DFT results

Cs₂CuNbSe₄ (Fddd), Zn atom occupying a Cu lattice site, 25% Zn | DFT-PBE | calculated maximum gap around the Fermi energy 1.654 eV | calculated HOMO-LUMO gap 0.000 eV
PtMn (P4/mmm) | DFT-PBE | direction-averaged ρλ 11.74 10⁻¹⁶ Ω m² | product of resistivity and electron mean free path in the ab plane 17.46 10⁻¹⁶ Ω m² | product of resistivity and electron mean free path along the c direction 7.089 10⁻¹⁶ Ω m²
Zn3CdTe4 (P-43m) | PBE+D3 (remark: doubtful: the pseudopotential, basis or grid may have caused an error) | highest zone-center phonon frequency of the computed cell 160.0 cm-1
MgCd2Cl6 (P-31m) | vdW-DF-C09 | volume per atom 23.4 Å³ per atom
ordered Sn₀.₅Si₀.₅O₂ (P2₁), N atom occupying an O lattice site (site 3 of 8), 1 in 16 | DFT-PBEsol (remark: doubtful) | net spin magnetisation per cell 1 μB
Sc₃Pb (I4/mmm) | DFT-PBEsol | unit-cell edge length a 4.317 Å | cell length c 9.771 Å | calculated density 6.239 g/cm^3 | mean distance to the closest neighbouring atom 3.053 Å | minimum nearest-neighbour distance 3.053 Å
NaCl-type tin antimonide | SevenNet-l3i5 (machine-learned potential) | volume per atom 29.7 Å³ per atom; vs experiment: volume = 28.79 Å³/atom (diffraction)
SnGe₃HfSiN₈ (Pm) | DFT (LDA) (remark: doubtful: it includes the strain energy of another functional's geometry) | formation enthalpy -0.57 eV atom⁻¹